DFT results

* ordered CdS0.5Se0.5 in P3m1, (11-20)-oriented surface, 6.4 Å film: HSE06+D3(BJ) VBM depth below vacuum 6.54 eV
* zinc-blende titanium carbide, (110)-oriented surface, 8.3 Å film: PBE VBM depth below vacuum 3.40 eV
* zinc-blende ZnS, (110)-oriented surface, 3.9 Å film: LDA VBM depth below vacuum 6.38 eV [measured: ionisation energy 7.5 eV ((110) face, photoemission)]
* α-SnO in P4/nmm, sheet, 5 layers: rVV10 VBM depth below vacuum 4.36 eV [measured: SnO (P4/nmm): ionisation energy 4.65 eV (film, p-type, measured in air, photoelectron spectroscopy in air)]
* Hf2ZrS2Se4 in Cm, two-dimensional (2D) nanosheet, 1 layer: rVV10 VBM depth below vacuum 5.87 eV
* A-type Y2O3 in P-3m1, (0001) surface, 17.7 Å film: LDA VBM depth below vacuum 6.71 eV
* Bi3SbTe6 in Cm, sheet, 1 layer: PBEsol+D3 VBM depth below vacuum 5.14 eV
* InAlO3 in Cc, (010)-oriented surface, 12.1 Å film: HSE06 VBM depth below vacuum 7.70 eV